Computed values

Compound; Symmetry; System; Theory; Remark; Result; observed
beta-germanium(IV) nitride; P63/m; -; PET-OMat-S (machine-learned potential); without LO-TO splitting; highest phonon wavenumber at q = 0 (without LO–TO splitting) 863 cm⁻¹; Ge3N4 (Fd-3m): highest zone-centre phonon = 856 cm⁻¹ (powder, Raman spectroscopy)
rhombohedral SnGe3; R3m; -; DFT-PBEsol; -; "a-axis lattice constant 4.174 Å; length of lattice vector c 20.49 Å; crystal density 5.423 g/cm³; average nearest-neighbor distance ⟨dNN⟩ 2.511 Å; minimum first-shell coordination distance d_min of Sn 2.594 Å; distance from tin to the furthest atom in its first coordination sphere 2.646 Å"; -
zinc blende cadmium telluride; F-43m; -; Stillinger-Weber (force field); without LO-TO splitting; highest phonon wavenumber at q = 0 (without LO–TO splitting) 204 cm⁻¹; highest zone-centre phonon = 141 cm⁻¹ (Raman scattering)
hexagonal ScAsSe2Te2; P-6m2; -; PBE+D3(BJ); -; "a-axis lattice constant 3.769 Å; length of lattice vector c 12.12 Å; crystal density 5.934 g/cm³; average nearest-neighbor distance ⟨dNN⟩ 2.787 Å"; -
Ag2Cu3AuSn2; Pm; on the lattice of Ag2Cu3NiSn2; DFT-PBE; -; computed bandgap energy 0.00 eV; -
monoclinic Ca7Mn4Ga13; Pm; -; DFT-PBE; -; formation energy -0.26 eV/atom; -
CuPt-ordered InGaAs2; R3m; -; DFT-PBEsol; -; "a-axis lattice constant 4.156 Å; length of lattice vector c 20.43 Å; crystal density 5.451 g/cm³; average nearest-neighbor distance ⟨dNN⟩ 2.500 Å"; -
trigonal MgCd4ZnS6; P3m1; (10-10) in-plane biaxial strain of +2.4%; vdW-DF2; -; computed minimum direct band gap 1.221 eV; -
monoclinic Co4VZrSi4; C2/m; -; optB86b-vdW; doubtful: it includes the strain energy of another functional's geometry; formation energy -0.57 eV/atom; -
cubic perovskite lead metastannate; -; -; DFT-PBE; -; formation energy -1.33 eV/atom; -
half-Heusler ScPdSb; F-43m; -; r²SCAN+rVV10; without LO-TO splitting; highest phonon wavenumber at q = 0 (without LO–TO splitting) 218 cm⁻¹; -
tetragonal PbSnTe2; P4/mmm; -; vdW-DF; -; average volume per atom 37.1 Å³ per atom; -
alpha-silicon nitride; -; (0001) in-plane biaxial strain of -0.75%; HSE06@PBE; -; computed minimum direct band gap 6.312 eV; unstrained Si3N4 (P31c): optical gap = 5.6 eV (powder, diffuse reflectance edge)
tetragonal Fe2CoAl; P4/mmm; -; DFT-PBE; without LO-TO splitting; highest phonon wavenumber at q = 0 (without LO–TO splitting) 356 cm⁻¹; -
hexagonal aluminum nitride; P-6m2; -; DFT (r2SCAN); doubtful: it includes the strain energy of another functional's geometry; energy relative to zinc blende 837.0 meV atom⁻¹; -
B2 IrAl; -; -; DFT (r2SCAN); doubtful; density of states within about 0.2 eV of the Fermi energy 0.240 states/eV per atom; -
monoclinic InGaN2; Cm; -; MACE-MPA-0 (machine-learned potential); -; average volume per atom 13.8 Å³ per atom; -
L11 NiCu; -; uniaxial ε_[1-100] = -2.4%, ε⊥ = 0; DFT-PBEsol; -; "density of states within about 0.2 eV of the Fermi energy 0.817 states/eV per atom; average vF 3.614 10⁵ m/s; strain energy 7.465 meV atom⁻¹; σ (uniaxial, tension positive) -9.606 GPa"; -
L10 iron platinum; -; (001) biaxial strain, ε∥ = +1.6%, ε⊥ = 0; DFT-PBE; without LO-TO splitting; highest phonon wavenumber at q = 0 (without LO–TO splitting) 211 cm⁻¹; -
GaS; -; sheet; PBEsol+D3; -; "hole conductivity effective mass (directional harmonic mean) 3.300 m_e; average in-plane Young's modulus of the sheet 83.13 N/m"; -
Ba2CaB2O6; C2/m; -1% biaxial strain in the (001) plane; HSEsol; -; computed bandgap energy 5.74 eV; -
Mg3Al2N4; C2/c; +3% uniaxial strain along [001]; DFT-PBE; -; "strain energy 3.889 meV atom⁻¹; σ (uniaxial, tension positive) 4.093 GPa"; -
monoclinic Cr3Se4; -; under uniaxial strain of -1% in the [010] direction; DFT-PBE; -; net spin moment 1.42 μB/atom; -
1T-nickel ditelluride; P-3m1; -; r²SCAN+rVV10; -; average volume per atom 22.7 Å³ per atom; volume = 22.94 Å³/atom (diffraction)